According to GLLB-SC, K2CO3 in P63/mcm has a calculated minimum vertical band gap of 8.504 eV.
According to SevenNet-0 (machine-learned potential), omega-phase zirconium has an atomic volume of 23 Å3/atom. Experimentally, Zr (Im-3m) has a volume of 23.72 Å³/atom (diffraction).
At the r2SCAN meta-GGA level, the magnesium mercury sulfide MgHgS2 in P-4m2 shows a ρ_calc of 4.947 g/cm3, a mean nearest-neighbour distance of 2.479 Å, a cell length a of 4.122 Å, a unit cell dimension c of 5.710 Å and a minimum nearest-neighbour distance for Hg of 2.568 Å.
According to evGW0@r2SCAN, Li3PS3 in R3m has a calculated electronic band gap of 4.3 eV.
According to HSEsol, Ir5CuAl4 intermetallic in P4/mmm has a density of states N(E) averaged over approximately EF ± 0.2 eV of 0.173 states/eV per atom.
According to PBEsol+DMFT, Sc3CoAl3Ga2 intermetallic in P-62m has a calculated electronic band gap of 0.0 eV.
At the r2SCAN meta-GGA level, TaCo2Ga in Fm-3m (-3.6% biaxial strain in the (001) plane) shows a softest optical mode frequency at q = 0 (negative if unstable) of 172.5 cm-1.
According to MS-B86bl, Mo2Cr3Fe intermetallic in R-3m (under an applied pressure of 4 GPa) has an atomic volume of 12 Å3/atom.
At the DFT (PBEsol) level, the zinc palladium phosphide ZnPdP in F-43m shows a softest optical mode frequency at q = 0 (negative if unstable) of 122.7 cm-1.
According to HISS+SOC, Nb4S5Se3 in Cm has a calculated electronic band gap of 0.0 eV.
According to rev-vdW-DF2, the gallium lead sulfide GaPbS in R-3m (remark: without LO-TO splitting) has a highest Γ-point phonon frequency of 328 cm-1.
At the HSE06 hybrid DFT level, CaRuGa2 intermetallic in P4/mmm shows a density of states N(E) averaged over approximately EF ± 0.2 eV of 0.279 states/eV per atom, an average Fermi velocity of 6.826 10⁵ m/s, an isotropic shear modulus μ (Hill approximation) of 60.10 GPa, a polycrystalline Young's modulus (Hill) of 147.8 GPa, an elastic modulus C11 of 175.8 GPa and an elastic modulus C12 of 56.82 GPa.
At the HISS level, KNa2BiBr6 in R3 (+1.6% biaxial strain in the (0001) plane) shows a softest optical mode frequency at q = 0 (negative if unstable) of 43.62 cm-1.
According to DFT (PBEsol), anticotunnite lithia ([010] axis strained uniaxially by -0.5%) has an atomic volume of 8 Å3/atom. When unstrained Li2O (Fm-3m) is measured, the volume is 8.23 Å³/atom (diffraction).
According to HSE06 hybrid DFT, PbSnSeTe in P21/m has a heat of formation of -0.4 eV per atom.
At the DFT (PBEsol) level, RbIn2 intermetallic in Imma (same cell size and shape as CsIn2) shows a softest optical mode frequency at q = 0 (negative if unstable) of 44.24 cm-1.